Computed values

According to DFT-r2SCAN, CdHgSeTe in P3m1 has a lattice parameter a of 4.509 Å, a unit-cell parameter c of 22.01 Å, a density of 6.679 g cm⁻³ and a mean nearest-neighbor separation of 2.732 Å. At the DFT-r2SCAN level, Ti5Ge2Si3 in P2/m (at 3 GPa) shows a lattice parameter a of 6.711 Å, a b lattice parameter of 2.762 Å, a unit-cell parameter c of 8.115 Å, a density of 5.345 g cm⁻³, a mean nearest-neighbor separation of 2.692 Å and a shortest Ge nearest-neighbour distance of 2.716 Å. At the DFT-PBEsol level, Pd15AgSn4 in P4/mmm shows a lattice parameter a of 3.972 Å, a unit-cell parameter c of 19.73 Å, a density of 11.62 g cm⁻³ and a mean nearest-neighbor separation of 2.785 Å. According to DFT-r2SCAN, Pd10CdGaAs2 in Pmmm (-1% biaxial strain in the (100) plane) has a lattice parameter a of 4.031 Å, a b lattice parameter of 6.915 Å, a unit-cell parameter c of 7.891 Å, a density of 10.54 g cm⁻³, a mean nearest-neighbor separation of 2.561 Å and a shortest Cd nearest-neighbour distance of 2.819 Å. According to DFT-PBEsol, FeIr2 in Fmmm has a lattice parameter a of 3.789 Å, a b lattice parameter of 3.790 Å, a unit-cell parameter c of 10.89 Å, a density of 18.69 g cm⁻³ and a mean nearest-neighbor separation of 2.577 Å. According to DFT-r2SCAN, La5Y3Sb8 in R-3m has a lattice parameter a of 9.102 Å, a unit-cell parameter c of 22.26 Å, a density of 6.037 g cm⁻³, a mean nearest-neighbor separation of 3.189 Å, a shortest La nearest-neighbour distance of 3.217 Å and a largest La–ligand distance in the first coordination shell of 3.273 Å. According to DFT-PBEsol, alpha-lithium nitride (-1.2% biaxial strain in the (0001) plane) has a lattice parameter a of 3.566 Å, a unit-cell parameter c of 3.854 Å, a density of 1.363 g cm⁻³, a mean nearest-neighbor separation of 1.993 Å, a shortest N nearest-neighbour distance of 1.927 Å and a largest N–ligand distance in the first coordination shell of 2.059 Å. In the lab, unstrained Li3N (P6/mmm) shows a = 3.648, c = 3.875 Å (293 K, powder X-ray diffraction) and a density of 1.27 g/cm³. According to HSE06+D3, SiSe2 (silicon diselenide) in Ibam has a lattice parameter a of 5.889 Å, a unit-cell parameter c of 5.852 Å, a density of 3.436 g cm⁻³, a mean nearest-neighbor separation of 2.275 Å, a shortest Si nearest-neighbour distance of 2.275 Å and a largest Si–ligand distance in the first coordination shell of 2.275 Å. Experimentally, SiSe2 (Ibam) has a = 5.998 Å (structure determination, on the paper's own axes) and a density of 3.65 g/cm³.